DFT results

Task: estimate the PET-OMat-S (machine-learned potential) result for trigonal Ti4Al2CN in P-3m1.
Answer: V/N 13.6 Å^3/atom

Q: What does PBE give for trigonal yttrium aluminum nitride YAl5N6 in P3m1 ((11-20) in-plane biaxial strain of +4.5%)?
A: The effective mass of electrons is 0.31 mₑ.

Task: estimate the LDA result for ZrTi2MoN4 in R3m (+1.2% biaxial strain in the (10-10) plane).
Answer: N(E) within ~0.2 eV of EF 0.465 states/eV per atom

Q: What does PBEsol give for L11 PtPd ((0001) in-plane biaxial strain of -3%)?
A: The N(E) within ~0.2 eV of EF is 1.669 states/eV per atom, the mean Fermi velocity ⟨vF⟩ is 3.723 10⁵ m/s, the energy difference ΔE with respect to the unstrained lattice is 34.64 meV/atom and the ⟨σ∥⟩ (tension positive) is -13.98 GPa.

Task: estimate the HSE06@PBE result for hexagonal indium aluminum nitride InAlN2 in P-6m2.
Answer: calculated band-gap energy 1.76 eV
Measurements on Al0.5In0.5N (alloy, wurtzite, P63mc) find an optical gap of 2.56 eV (film, sputtered on sapphire, degenerate n-type 10^20-10^21 cm-3, Burstein-Moss shifted).

Q: What does rVV10 give for HfRuN2 in P-6m2 (on the lattice of HfZrN2) (remark: doubtful)?
A: The mean Fermi velocity ⟨vF⟩ is 2.174 10⁵ m/s.

Task: estimate the GLLB-SC result for inverse spinel magnesium gallate in Imma (-1.6% axial strain in the [010] direction).
Answer: calculated band-gap energy 5.21 eV

Q: What does LDA give for orthorhombic germanium difluoride (GeF2) in Pnma?
A: The effective mass of electrons is 1.01 mₑ.

Q: What does PBE give for EuOs4Sb12 in Im-3 (+3% uniaxial strain along [111], other dimensions held)?
A: The maximum site-projected spin moment is 6.816 μB, the energy difference ΔE with respect to the unstrained lattice is 9.874 meV/atom and the uniaxial normal stress (compression negative) is 4.179 GPa.

Q: What does PET-MAD-S 1.6+D3(BJ) (machine-learned potential) give for wolframite-type scandium tantalate in P2/c (-4.5% biaxial strain in (001), no Poisson relaxation) (remark: without LO-TO splitting)?
A: The top zone-centre optical mode is 894 1/cm.

Q: What does PBE+D3 give for cubic cesium tin(IV) iodide (Cs2SnI6) in Fm-3m ((110) in-plane biaxial strain of +1%)?
A: The V/N is 48.0 Å^3/atom.
As measured, unstrained Cs2SnI6 (Fm-3m) has a volume of 43.67 Å³/atom (293 K, diffraction).

Q: What does PET-OMat-S (machine-learned potential) give for Ca2Ge in Fm-3m (+1.5% biaxial strain in the (001) plane)?
A: The energy difference ΔE with respect to the unstrained lattice is 3.460 meV/atom and the ⟨σ∥⟩ (tension positive) is 1.166 GPa.

Q: What does LDA give for monoclinic tungsten vanadium tin sulfide WVSn2S8 in C2/m?
A: The N(E) within ~0.4 eV of EF is 0.471 states/eV per atom.

Q: What does PBE+D3(BJ) give for 1T-tin diselenide in P-3m1 (+0.75% axial strain in the [11-20] direction) (remark: without LO-TO splitting)?
A: The top zone-centre optical mode is 239 1/cm.

Q: What does MACE-MPA-0 (machine-learned potential) give for Ta3Nb4P7 in C2/m?
A: The shear modulus (VRH average) is 74.91 GPa, the isotropic Young's modulus in the Voigt–Reuss–Hill (VRH) scheme is 197.0 GPa, the Hill-averaged Poisson ratio is 0.315, the vL (polycrystal) is 5.692 km/s, the vt (polycrystal) is 2.961 km/s and the Debye temperature from elastic wave velocities is 393.9 K.

Q: What does AM05 give for orthorhombic zirconium titanium niobium nitride Zr2TiNbN4 in Pmmm?
A: The V/N is 11.0 Å^3/atom.